Calculated properties

formula & symmetry & system & method & remark & result & observed \\
\hline
orthorhombic SiS$_{2}$ & - & -2.25% [010] uniaxial strain, lateral dimensions fixed & PBEsol+D3(BJ) & doubtful: it relaxed to a cell whose proportions differ from the given one's by over 8% & computed direct band gap 2.651 eV & - \\
Ba$_{2}$Zn$_{4}$Bi$_{3}$P & C222, orthorhombic & (001)-plane biaxial strain: +3%, cell clamped out of plane & DFT-PBEsol & without LO-TO splitting & ω$_{max}$(Γ) 181 1/cm & - \\
Cs$_{2}$Rb$_{2}$K$_{3}$NaS$_{4}$ & Fmm2, orthorhombic & - & DFT-PBEsol & - & harmonic mean of the directional hole effective masses 1.831 m_e; polycrystalline shear modulus in the Voigt-Reuss-Hill approximation 7.82 GPa; VRH Young's modulus 20.37 GPa; highest Γ-point phonon frequency of the simulation cell 191.9 1/cm; mixing energy relative to CsRbNa$_{2}$S$_{2}$ and CsRbK$_{2}$S$_{2}$ in the P4mm structure 9.396 meV/atom; isotropic Poisson ratio (VRH) 0.301 & - \\
Pd$_{2}$P$_{4}$SO$_{11}$ & P2, monoclinic & - & DFT-r2SCAN & doubtful: the cell and its end members may not have kept one structure & mixing energy relative to PdP$_{2}$O$_{6}$ and PdP$_{2}$S$_{6}$ in the Pmna structure 53.6 meV/atom & - \\
1T-HfSe2 & P-3m1 & +3.6% shear strain between [1-100] and [11-20] & rev-vdW-DF2 & - & frequency of the lowest Γ-point optical mode (negative values denote imaginary frequencies) 89.93 1/cm; lattice thermal conductivity at room temperature, averaged over x, y and z 7.353 W m-1 K-1; in-plane (⊥ c) lattice thermal conductivity at room temperature 9.929 W m-1 K-1; c-axis lattice thermal conductivity at room temperature 2.202 W m-1 K-1; average lattice thermal conductivity of the isotopically pure crystal at room temperature 7.429 W m-1 K-1 & - \\
Sr$_{2}$PdO$_{4}$ & Cmmm, orthorhombic & - & DFT-PBEsol & without LO-TO splitting & ω$_{max}$(Γ) 499 1/cm & - \\
Hf3TaO & Pm-3m & - & DFT-r2SCAN & - & a 4.436 Å; volumetric mass density 13.94 g cm⁻³; ⟨d$_{NN}$⟩ 2.402 Å; minimum first-shell distance around Hf 2.218 Å; maximum distance from Hf to its first-shell neighbors 2.218 Å & - \\
AlB$_{2}$N$_{3}$ & I$\bar{4}$m2, tetragonal & 3 GPa & PBEsol0 & - & computed direct band gap 5.660 eV & - \\
NaMnSb & P4/nmm, tetragonal & -1% strain applied along the [100] axis & MACE-MPA-0 (machine-learned potential) & - & volume 26 Å³ per atom & - \\
HgCdC$_{4}$N$_{4}$S$_{4}$ & I$\bar{4}$, tetragonal & +3% strain applied along the [100] axis & DFT-PBEsol & - & static ε$_{r}$ 6 & - \\
Hf$_{2}$TiN & Cmmm, orthorhombic & - & PBEsol+DMFT & - & largest long-lived d-shell local moment in the paramagnetic state 0.182 μ_B; maximum short-time (τ = 0) d-shell moment 1.588 μ_B; effective mass enhancement 1.146 & - \\
HfSSe & C2/m, monoclinic & same cell size and shape as PtSSe & optPBE-vdW & - & frequency of the lowest Γ-point optical mode (negative values denote imaginary frequencies) 52.84 1/cm & - \\
Ba$_{3}$SrAu$_{2}$O$_{4}$Br$_{2}$ & Cm, monoclinic & - & DFT-HSE06 & - & computed direct band gap 3.520 eV & - \\
BaSnTe$_{2}$ & R$\bar{3}$m, rhombohedral & same cell size and shape as SrSnTe$_{2}$ & HLE17 & - & computed E$_{g}$ 1.9 eV & - \\
In$_{2}$Ga$_{2}$AlAs$_{5}$ & I$\bar{4}$m2, tetragonal & - & DFT-r2SCAN & - & computed E$_{g}$ 0.7 eV & - \\
CsCdCl3 & P63/mmc & - & r2SCAN+SOC & - & E$_{form}$ -1.8 eV atom⁻¹ & CsCdCl3 (6-layer polytype, P63/mmc): formation enthalpy = -873 kJ/mol (powder, 298.1 K, solution calorimetry) \\
NaNiO$_{2}$ & P2$_{1}$/c, monoclinic & +1.5% shear deformation between [100] and [010] & HSE12s & - & magnetic moment 0.2 μB/atom & - \\
CaMgIn & P4/nmm, tetragonal & - & DFT-PBEsol & - & volume 27 Å³ per atom & - \\
CaCd$_{2}$Zn$_{2}$Te$_{5}$ & R3m, rhombohedral & - & DFT-r2SCAN & - & frequency of the lowest Γ-point optical mode (negative values denote imaginary frequencies) 11.71 1/cm & - \\
ordered Mg$_{0.6}$Zn$_{0.4}$O & C2/m, monoclinic & - & DFT-PBEsol & - & E$_{form}$ -2.2 eV atom⁻¹ & - \\
AgAuSn & I4mm, tetragonal & - & PET-MAD-S 1.6 (machine-learned potential) & without LO-TO splitting & ω$_{max}$(Γ) 152 1/cm & - \\
W$_{2}$IrCo & P4/mmm, tetragonal & same cell size and shape as W$_{2}$IrRh & DFT-PBEsol & - & DOS within ~0.2 eV of E$_{F}$ 0.645 states/eV per atom; mean Fermi velocity ⟨v$_{F}$⟩ 4.819 10⁵ m/s; orientationally averaged unscreened plasma frequency 5.958 eV; intraband plasma energy for polarisation parallel to the basal plane 6.439 eV; bare c-axis plasma frequency ω$_{p}$,c 4.857 eV; direction-averaged ρλ 8.893 10⁻¹⁶ Ω m² & - \\
Al4P3As & P-4m2 & - & DFT-HSE06 & - & computed direct band gap 2.202 eV & - \\
ordered AlP$_{0.25}$As$_{0.75}$ & P$\bar{4}$m2, tetragonal & +2% equibiaxial strain in (001) & PBEsol+D3(BJ) & - & volume 22 Å³ per atom & - \\